Calculated properties

compound	symmetry	case	method	remark	result	experiment
Ta$_2$Nb$_4$CN$_2$	C2	-	SevenNet-0 (machine-learned potential)	-	shear modulus (Hill average) 73.26 GPa; Young's modulus (Hill average) 201.7 GPa; Poisson's ratio (Hill average) 0.376	-
anatase hafnium dioxide	-	(001) slab, thickness t = 10.5 Å	GGA-PBEsol	-	surface energy 1.36 J/m2	-
GeGaSbTe4	R3m	sheet, 1 layer	LDA	doubtful	work function 5.08 eV	-
Hf4TiSnS12	P-1	sheet, 1 layer	r²SCAN+D3(BJ)	-	cleavage energy 0.33 J/m2	-
Ga3AlO6	R3	neutral Al-on-Ga antisite (site 3 of 3), 40-atom cell, from the pure elements	GGA-PBE	-	defect formation energy -2.88 eV	-
Nb$_2$Cr$_2$CN	P2$_1$/m	(010) slab, thickness t = 7.6 Å	GGA-PBEsol	doubtful	density of states within about 0.2 eV of the Fermi level 0.684 states/eV per atom; spin polarisation near the Fermi level 8.36 %; largest spin moment on one atom 1.323 μB	-
Be$_3$ZnO$_4$	Amm2	-	LDA	doubtful: it includes the strain energy of another functional's geometry	energy of formation -2.58 eV/atom	-
Ag$_2$In	R3m	(11$\bar{2}$0) slab, thickness t = 9.1 Å	LDA	-	mean distance to the nearest neighbour 2.756 Å; distance between the film's outermost nuclei 8.142 Å; shortest distance between two atoms 2.708 Å	-
dhcp aluminum	-	neutral aluminum vacancy (site 2 of 2), supercell size: 48 atoms, reference: pure elements	CHGNet 0.3.0 (machine-learned potential)	-	defect formation energy 0.17 eV	-
cadmium(II) oxide	-	(110)-oriented slab, ~14 Å thick	PBE+D2	-	electron affinity 5.35 eV	-
La$_3$ScGa$_2$Te$_9$	P31m	-	vdW-DF2	doubtful: it includes the strain energy of another functional's geometry	energy of mixing from LaScTe3 and LaGaTe3 in the P3m1 structure 8.946 meV/atom	-
InGa2As3	I-4m2	(100) surface, 8.3 Å film	r²SCAN	-	electron affinity 3.87 eV	-
HfZrN2	P-6m2	neutral N interstitial, 36-atom cell, from the pure elements	PET-OMAD-S (machine-learned potential)	-	defect formation energy 3.02 eV	-
Fe6Co4NiPt	C2/m	-	PET-OMat-S (machine-learned potential)	-	energy of formation -0.03 eV/atom	-
ordered Ge$_{0.5}$Si$_{0.5}$SSe	C2	neutral sulfur-on-selenium antisite, supercell size: 30 atoms, reference: pure elements	GGA-PBEsol	doubtful: it includes the strain energy of another functional's geometry	defect formation energy -0.46 eV	-
ordered In$_{0.5}$Ga$_{0.5}$As$_{0.5}$Sb$_{0.5}$	Pmm2	(100) slab, thickness t = 19.7 Å	HSEsol	-	theoretical band gap 0.73 eV	-
Ti$_3$GeO$_8$	P2/m	neutral titanium vacancy (site 1 of 2), 48-atom simulation cell	GGA-PBE	doubtful: the moment doesn't fit the electron count, so bands are partly filled on this k-mesh	net spin moment of the cell 2.452 μB; largest spin moment on one atom 0.501 μB	-
Sr$_2$CaO$_3$	P$\bar{3}$m1	neutral calcium vacancy, 24-atom supercell under -2.4% (0001) biaxial strain ({111} of the parent cubic lattice), pure-element chemical potentials	GGA-PBE	-	defect formation energy 8.12 eV	-
Co2NiSi6	P-3m1	neutral Co-on-Ni antisite, 36-atom cell	GGA-PBE	-	mean outward shift of the defect site's first shell of neighbours -0.028 Å; largest shift of a host atom 0.031 Å	-
wurtzite indium(III) phosphide	P6$_3$mc	(10$\bar{1}$0) slab, thickness t = 10.8 Å	HSE	-	theoretical band gap 1.80 eV	InP (P63mc): band gap 1.42 eV (nanostructure, 300 K, photoluminescence)
SrPb2BaHF7	Amm2	-	SevenNet-0 (machine-learned potential)	-	energy of formation -2.74 eV/atom	-
GeSi$_2$N$_4$	I$\bar{4}$2d	neutral oxygen interstitial defect, 28-atom simulation cell	mBJ	-	theoretical widest gap near the Fermi level 3.866 eV; theoretical gap between filled and empty levels 3.866 eV	-
FeB-type titanium monosilicide	Pnma	(100) slab, thickness t = 16.3 Å	MACE-MPA-0 (machine-learned potential)	-	surface energy 2.30 J/m2	-
B$_2$CTe	R3m	freestanding sheet, layer count 3	r²SCAN+rVV10+SOC	-	density of states within about 0.2 eV of the Fermi level 0.220 states/eV per atom	-
ordered Hf$_{0.5}$Ti$_{0.5}$C	R$\bar{3}$m	(10$\bar{1}$0) slab, thickness t = 3.6 Å	GGA-PBEsol	-	theoretical smallest direct gap 0.499 eV	-
ordered BiSeI$_{0.25}$Br$_{0.75}$	Pm	-	r²SCAN	-	energy of formation -0.65 eV/atom	-
NbTi3O8	Cmmm	neutral O vacancy (site 2 of 3), 24-atom cell, from the pure elements	GGA-PBEsol	-	defect formation energy 5.55 eV	-
TiMoAl$_{10}$	R$\bar{3}$	tin at the aluminum position (next to 9 Al and 3 Ti), 1/40 substitution	GGA-PBE	-	substitution energy 0.74 eV	-
MoSi2	Fmmm	neutral Si-on-Mo antisite, under +0.75% of biaxial strain in the (110) plane, 27-atom cell	GGA-PBE	-	density of states within about 0.4 eV of the Fermi level 0.268 states/eV per atom	-
Ge$_5$C$_3$	Cm	arsenic at the carbon position (site 2 of 3), 16.7% As-doped	r²SCAN	-	density of states within about 0.4 eV of the Fermi level 0.175 states/eV per atom	-
ordered Si$_{1.5}$Ge$_{0.5}$C	Imm2	nitrogen at the carbon position, 10% N-doped	GGA-PBEsol	-	density of states within about 0.4 eV of the Fermi level 0.103 states/eV per atom	-
LaNi$_2$Ge$_2$	I4/mmm	(100) slab, thickness t = 8.3 Å	GGA-PBEsol	-	density of states within about 0.2 eV of the Fermi level 0.651 states/eV per atom	-